Calculated properties

Fe4CoPt3 [P4/mmm]
functional: HSE06
formation energy from the elements: -0.49 eV per atom

SrPdSi2 [Cmcm, #63]
functional: HSE06
formation energy from the elements: -0.64 eV per atom

Ti8In [I4/mmm, #139]
functional: r²SCAN
electronic density of states near the Fermi level (within about 0.2 eV): 1.057 states/eV per atom

In2AlP2As [I4/mmm, #139]
functional: PBEsol+D3(BJ)
formation energy from the elements: -0.12 eV per atom

CoB [I41/amd], +0.5% biaxial strain in the (001) plane
functional: PBEsol
average volume per atom: 7.6 A^3/atom
experimental value: unstrained CoB (Pnma): volume = 7.86 Å³/atom (diffraction)

Mg5Zr3 [I4/mmm], -3% biaxial strain in the (001) plane
functional: r²SCAN
calculated VBM–CBM gap: 0.00 eV

Ag3AuCd2O8 [P-1], -2.4% biaxial strain in the (010) plane
functional: PBEsol
remark: doubtful
hole conductivity effective mass (directional harmonic mean): 2.659 mₑ

Zn2Si2PSb2As [P1, #1], P1 configuration, 50% heteroatomic pairs
functional: PET-MAD-S 1.6 (machine-learned potential)
formation energy from the elements: -0.13 eV per atom

BaSr3O8 [Pmm2, #25], +3.38% [001]/[100] shear strain
functional: HSE06
calculated VBM–CBM gap: 4.14 eV

Ta3NbMo2 [I4/mmm, #139], I4/mmm configuration, 56% heteroatomic pairs
functional: PBEsol
average volume per atom: 16.7 A^3/atom

NbCoSi [Imma, #74]
functional: PBEsol
average volume per atom: 12.7 A^3/atom

Ca2SiTe4 [Imma, #74], Imma configuration, 46% heteroatomic pairs
functional: HSE06
remark: doubtful: it includes the strain energy of another functional's geometry
formation energy from the elements: -0.70 eV per atom

In2Ga2AsSb3 [R-3m, #166]
functional: PBEsol
elastic constant C44: 34.91 GPa
Poisson's ratio from the Hill-averaged bulk and shear moduli: 0.338
vL (polycrystal): 3.651 km/s
transverse sound velocity vt of the polycrystalline aggregate: 1.809 km/s
Debye temperature from elastic constants: 209.3 K

CaSnTi2O6 [P4mm, #99]
functional: PBEsol
calculated VBM–CBM gap: 1.09 eV

Ti8Fe6CoIr [I4/mmm, #139]
functional: PBEsol
lowest zone-center optical phonon frequency (negative if imaginary): 80.92 1/cm

TiPd3Au2 [Cmmm, #65]
functional: r²SCAN
electronic density of states near the Fermi level (within about 0.2 eV): 0.446 states/eV per atom

Tl2ZnF4 [I4/mmm], +2% biaxial strain in the (001) plane
functional: PET-MAD-S 1.6 (machine-learned potential)
strain energy Es: 3.066 meV/atom
average in-plane stress (tensile positive): 1.409 GPa

KCaClBr2 [Cmcm, #63]
functional: PET-MAD-S 1.6 (machine-learned potential)
remark: without LO-TO splitting
ω_max(Γ): 244 1/cm

Ni2Mo3O8 [P63mc, #186], ε_[0001] = +1%, uniaxial
functional: r²SCAN
remark: doubtful: a label or description may not fit the structure that was computed
average volume per atom: 11.2 A^3/atom

CsCl-type IrAl, +1.5% (111) biaxial strain, out-of-plane dimension fixed
functional: r²SCAN
remark: doubtful
mean carrier speed at the Fermi energy: 4.299 10⁵ m/s

Ti5Sn3 [P63/mcm, #193]
functional: TPSS
remark: doubtful: it includes the strain energy of another functional's geometry
formation energy from the elements: -0.41 eV per atom

Ag2VPO6 [C2/m, #12], biaxial ε∥ = +2%, (100) plane
functional: RS-DDH
calculated VBM–CBM gap: 3.80 eV

Co5Pd [P-3m1, #164]
functional: PET-OMat-S (machine-learned potential)
lowest zone-center optical phonon frequency (negative if imaginary): 66.25 1/cm

HfTi3C3Si [R3m, #160], +1% uniaxial deformation along [0001], cell otherwise fixed
functional: PET-OMAD-S (machine-learned potential)
strain energy Es: 1.280 meV/atom
uniaxial stress (+ tensile, − compressive): 3.305 GPa